Relaxed structures from a DFT study of interstitial Ag in SiC (F-43m)

They can include metastable forms and reference structures, such as a clean host or a free molecule. Learned potentials proposed many of the starting structures, and made any amorphous part.

A periodic cell (AgC36Si36, charge +1), relaxed in r2SCAN with forces of up to 0.42 eV/Å left:
73
Lattice="0 -4.3567 8.7134 8.7134 0 4.3567 -4.3567 8.7134 0" pbc="T T T"
C 1.076 1.082 1.088
C -1.095 3.253 1.088
Si 2.164 0.029 2.209
Si -0.002 2.17 2.165
Si 2.186 4.338 2.186
Si -2.172 4.364 2.161
Si 0.029 6.545 2.192
C -1.1 1.067 3.231
C -1.089 5.453 3.247
C 1.077 -1.078 3.263
C 3.238 1.081 3.287
C 1.082 3.255 3.254
C 3.255 5.432 3.279
C 1.099 7.635 3.275
Si -0.02 0.007 4.345
Si 2.172 2.185 4.347
Si 0.015 4.371 4.321
Si -2.185 6.54 4.332
Si 4.345 -0.006 4.355
Si 8.688 0.011 4.369
Si 6.53 2.159 4.365
Si 4.364 4.369 4.35
Si 2.172 6.539 4.359
C 3.255 -1.103 5.426
C 1.083 1.085 5.431
C 5.432 1.079 5.443
C -1.061 3.318 5.404
C 3.263 3.278 5.423
C 1.09 5.443 5.424
C -3.281 5.456 5.419
C 5.457 5.456 5.449
C 3.26 7.617 5.438
Si -0.009 -2.196 6.529
Si 2.15 -0.022 6.502
Si 6.513 -0.022 6.512
Si 4.326 2.172 6.504
Si -2.184 4.432 6.517
Si 2.211 4.388 6.509
Si -0.011 6.515 6.497
Si 4.357 6.55 6.529
Ag -2.129 1.727 6.57
Si 0.187 2.234 6.586
C 1.08 -1.113 7.608
C 5.423 -1.124 7.58
C 3.209 1.08 7.566
C 5.412 3.288 7.575
C 1.168 3.352 7.64
C -1.086 5.448 7.618
C 3.284 5.446 7.585
C -3.292 3.32 7.65
C -0.765 1.295 7.938
Si 6.506 2.187 8.55
Si 6.519 -2.229 8.641
Si 4.245 -0.077 8.602
Si 2.152 -2.204 8.7
Si 2.179 2.178 8.71
Si 0.007 4.377 8.714
Si 4.35 4.369 8.691
Si 0.061 -0.036 8.767
Si -2.107 2.24 8.895
C 5.235 1.029 9.598
C 7.628 -1.171 9.728
C 5.436 -3.252 9.796
C 3.229 -1.126 9.784
C 1.139 1.085 9.845
C 3.241 3.303 9.78
C -1.054 3.352 9.883
Si 6.296 -0.382 10.657
Si 4.287 -2.231 10.881
Si 4.207 2.193 10.874
Si 2.159 4.376 10.889
C 7.61 -3.265 11.976
C 5.376 -1.172 11.995
